Computed values

In experiments on SrCaGe (Pnma), the volume is 30.77 Å³/atom (diffraction). When SrCaGe [P-62m] is calculated with PET-MAD-S 1.6 (machine-learned potential), the volume is 30.5 Å^3/atom.

When BaScAu [P4/nmm] is calculated with PET-OMAD-S (machine-learned potential), the volume is 28.8 Å^3/atom.

We ran PBEsol on rocksalt DySe and found that its volume is 23.9 Å^3/atom.

We ran r2SCAN on FeAuSb4 [P2/m] and found that its volume is 22.9 Å^3/atom.

When Pt2ZnGe [P21/m] is calculated with r2SCAN, the volume is 16.8 Å^3/atom.

When BeCd3Te4 [P-43m] is calculated with LAK, the volume is 33.5 Å^3/atom.

When Sc3O [P6_322] is calculated with PBEsol, the volume is 17.3 Å^3/atom.

When IrNi6Ag [P4/mmm] is calculated with PBEsol, the volume is 11.6 Å^3/atom.

We ran MACE-MPA-0 (machine-learned potential) on Er4Co4BC3 [Fmmm] and found that its volume is 15.0 Å^3/atom.

We ran optPBE-vdW on Mg4Ga2BiSbN8 [Pm] and found that its volume is 13.7 Å^3/atom.

When RbScPo2 [R-3m] is calculated with PBEsol (remark: doubtful: it relaxed to a cell whose proportions differ from the given one's by over 8%), the volume is 35.4 Å^3/atom.

When MgRh3In2 [P-3m1] is calculated with MACE-MPA-0 (machine-learned potential), the volume is 16.5 Å^3/atom.

When chalcopyrite CdGeAs2 [I-42d] is calculated with PBEsol, the volume is 25.0 Å^3/atom.

When Ta2Pt2SiGe [Pmn2_1] is calculated with HSE06, the volume is 15.4 Å^3/atom.

When Mo2Re2S5Se3 [Pm] is calculated with r²SCAN+D3(BJ), the volume is 18.7 Å^3/atom.

When RuNiGeSi [P2_1] is calculated with SevenNet-0 (machine-learned potential), the volume is 13.4 Å^3/atom.